DFT results

crystal	space group	system	functional	remark	result	experiment
InGaY4N6	C2/m	-	PBE0	-	calculated lowest direct band-gap energy E_dir 3.214 eV	-
BaAl2HfO6	R32	-	GW (G0W0 from r²SCAN)	-	calculated lowest direct band-gap energy E_dir 5.120 eV	-
ordered CdS0.6Se0.4	Immm	+0.75% shear, axes [001] and [100]	DFT-HSE06	-	calculated lowest direct band-gap energy E_dir 0.902 eV; strain energy Es 0.144 meV/atom; tangential stress 0.286 GPa	-
Ga2CaSe2Te2	Cccm	+2.4% (001) biaxial strain	B3LYP	-	calculated lowest direct band-gap energy E_dir 2.218 eV	-
Zr2HfS5Te	P1	-2% (001) biaxial strain	LC-ωPBE	-	calculated lowest direct band-gap energy E_dir 6.292 eV	-
BiInCs2I6	R3	-	B3LYP	-	calculated lowest direct band-gap energy E_dir 1.268 eV	-
Ag2ZnF4	I4/mmm	-	DFT-PBEsol	-	calculated lowest direct band-gap energy E_dir 1.193 eV	-
BeHg5Se5Te	Pmm2	-	HSE12	-	calculated lowest direct band-gap energy E_dir 0.384 eV	-
C20H14S2	P2_1/c	4 GPa	SCC-DFTB+LJ (tight binding)	-	calculated lowest direct band-gap energy E_dir 1.590 eV	-
Sc6S2Se2Te5	C2/m	1.5 GPa	DFT (LDA)	-	calculated lowest direct band-gap energy E_dir 0.600 eV	-
GaKGeO4	I-4	uniaxial strain ∥ [110]: -1%	DFT-HSE06	-	calculated lowest direct band-gap energy E_dir 3.889 eV	-
Cd5ZnHg6Se4Te8	Fmm2	-	DFT-HSE06	-	calculated lowest direct band-gap energy E_dir 0.503 eV	-
TlNO2	P3_121	+2.4% biaxial strain parallel to (0001), zero out-of-plane strain	RS-DDH	-	calculated lowest direct band-gap energy E_dir 4.137 eV	-
ZnMgSSe	Pm	+0.8% (001) biaxial strain	DFT (LDA)	-	calculated lowest direct band-gap energy E_dir 1.972 eV	-
post-perovskite PtCaO3	-	+0.75% shear, axes [100] and [010]	DFT-HSE06	-	calculated lowest direct band-gap energy E_dir 3.153 eV	-
Y2SeO6	I-42m	-	DFT-HSE06	-	calculated lowest direct band-gap energy E_dir 5.899 eV	-
AuBiS	P1	on the lattice of CuBiS	DFT-HSE06	doubtful	calculated lowest direct band-gap energy E_dir 0.894 eV	-
stannite ZnCu2SiTe4	I-42m	uniaxial strain ∥ [110]: -3%	TASK	-	calculated lowest direct band-gap energy E_dir 1.009 eV	unstrained ZnCu2SiTe4 (stannite, I-42m): band gap 1.47 eV (300 K, direct)
Hg4KRbCs6P4	Cm	-	DD-r²SCANH	-	calculated lowest direct band-gap energy E_dir 1.794 eV	-
Ag2HgSnSe3Te	Cm	-	DFT-HSE06	-	calculated lowest direct band-gap energy E_dir 0.375 eV; directional harmonic mean hole mass ⟨1/mh*⟩⁻¹ 0.144 m_e	-
Zr2HfSe6	P-31c	+1% (0001) biaxial strain	HSE12s	-	calculated lowest direct band-gap energy E_dir 1.724 eV	-
IrN2	P21/c	-0.75% biaxial strain in the (100) plane	HSEsol	-	calculated lowest direct band-gap energy E_dir 1.769 eV	-
AgAlS2	Pna21	-1.5% uniaxial strain along [001]	AM05	-	calculated lowest direct band-gap energy E_dir 2.165 eV	unstrained AgAlS2 (I-42d): band gap 3.13 eV (single crystal, room-temperature gap)
21R-SiC	R3m	-	DFT-HSE06	-	calculated lowest direct band-gap energy E_dir 3.982 eV	SiC (cubic, F-43m): smallest direct gap 6.0 eV (300 K)